First-principles data

According to r2SCAN+U, Mn3ReO6 (manganese rhenium oxide) (P1) has a V/N of 11.0 A^3/atom. According to r2SCAN+rVV10, Li3CeCl7 (lithium cerium chloride) (Cm) has a V/N of 24.3 A^3/atom. According to r2SCAN+U, Ba3Fe2RuO9 (barium iron ruthenium oxide) (P-3m1) has a V/N of 13.0 A^3/atom. As measured, KICl2 (P21/c) has a volume of 33.47 Å³/atom (diffraction). At the r2SCAN+rVV10 level, KICl2 (P21/c) shows a V/N of 32.1 A^3/atom. At the r²SCAN level, La2AgMnSe5 (lanthanum silver manganese selenide) (Cmcm) shows a V/N of 24.3 A^3/atom. At the r2SCAN+rVV10 level, Fr4AuBr3 (francium gold bromide) (Cmmm) shows a V/N of 49.3 A^3/atom. According to r²SCAN, ScFeP (scandium iron phosphide) (P-62m) has a V/N of 14.1 A^3/atom. At the r2SCAN+rVV10 level, SrSn2Te4 (strontium tin telluride) (Cmcm) shows a V/N of 33.4 A^3/atom. At the r2SCAN+U level, Rb2NaPuO4 (rubidium sodium plutonium oxide) (P2/m) shows a V/N of 17.1 A^3/atom. According to r²SCAN, intermetallic Sc6Pd2Zn (Immm) has a V/N of 20.9 A^3/atom. According to r²SCAN, intermetallic BaEuAu2 (Pmn21) has a V/N of 30.2 A^3/atom. According to r²SCAN, intermetallic MgHfCu4 (F-43m) has a V/N of 14.1 A^3/atom.